formula; symmetry; system; method; result; experimental value
C10H16N2O3S4; C2/c; -; rVV10; V/N 10 A^3/atom; volume 11.05 Å³/atom (300 K, diffraction)
Ga3AlTeSe3; P3m1; +0.5% equibiaxial strain in (0001); rev-vdW-DF2; "strain energy 0.341 meV/atom; mean biaxial stress (tension positive) 0.494 GPa"; -
Nb3Mn8Zn; P3m1; -; PET-OMat-S (machine-learned potential); "elastic constant C44 62.77 GPa; isotropic Poisson ratio (VRH) 0.352; aggregate compressional wave velocity V_P 5.700 km s⁻¹; aggregate shear-wave velocity V_S 2.722 km s⁻¹; θ_D from elastic constants 388.6 K"; -
BaEuAg2Cu2Ge4; C222; +2% uniaxial strain parallel to [001]; r²SCAN; V/N 21 A^3/atom; -
LuGaH4F2; I4/mmm; -; vdW-DF; conduction-band effective mass 0.35 m_e; -
BaAu2F12; P-4m2; -; LDA; computed smallest direct gap 1.797 eV; -
Rb2TiClBr5; I4mm; -; PBEsol; θ_D from elastic constants 138.4 K; -
C4Br2F6Te; C2/c; under 1.5 GPa; r2SCAN+D3(BJ); direction-averaged hole mass m_h (harmonic mean) 1.832 m_e; -